Calculated properties

formula & space group & system & theory & remark & result & measured \\
\hline
YPSe$_4$ & P-1 & - & rVV10 & - & softest optical mode frequency at q = 0 (negative if unstable) 50.51 cm-1 & - \\
CoPtO$_2$ & R-3m & $\mathrm{Mg_{Co}}$ center, 1/7 substitution & PBEsol & - & DOS near E$_F$ (about ±0.4 eV) 0.533 states/eV per atom & - \\
AlZrMg$_{14}$ & Amm2 & $\mathrm{Cd_{Mg}}$ center (site 7 of 7), 1.79% Cd doping & r2SCAN & - & DOS near E$_F$ (about ±0.4 eV) 0.455 states/eV per atom & - \\
CoSi$_4$ & P3$_1$21 & $\mathrm{Ir_{Co}}$ center, 1/6 substitution & r2SCAN & - & energy of substitution -0.81 eV & - \\
layered antiperovskite Li7O2Br3 & I4/mmm & neutral O vacancy, 24-atom cell, from the pure elements & BEEF-vdW & doubtful: it includes the strain energy of another functional's geometry & E$_{form}$ 6.82 eV & - \\
Nb3In & Pm-3n & Re substituting for Nb, 1 in 24 & r2SCAN+SOC & - & DOS near E$_F$ (about ±0.4 eV) 1.178 states/eV per atom & - \\
V$_2$NbC & Cmcm & $\mathrm{Mo_{V}}$ center, 1/12 substitution & HSE06 & - & DOS near E$_F$ (about ±0.4 eV) 0.300 states/eV per atom & - \\
AlAsO$_4$ & Cmmm & - & HSE06 & - & calculated VBM–CBM gap 3.56 eV & - \\
beta-GaS & - & $\mathrm{Si_{S}}$ center, 1/16 substitution & HSE06+D3(BJ) & doubtful & calculated largest E$_g$ near the Fermi energy 0.872 eV & undoped GaS (beta, hexagonal layered, P63/mmc): band gap 2.62 eV (single crystal, 10 K, optical transmission) \\
InYI$_6$ & C2 & sheet, thickness of 3 layers & rVV10 & - & calculated direct band gap 1.375 eV & - \\
CoRh$_4$ & C2/m & - & r2SCAN & - & smallest interatomic separation 2.605 Å & - \\
hexagonal perovskite Nb$_4$Ba$_5$O$_{15}$ & - & $\mathrm{Sc_{Nb}}$ center (3-fold site), 1/4 substitution & r2SCAN & - & energy of substitution 3.71 eV & - \\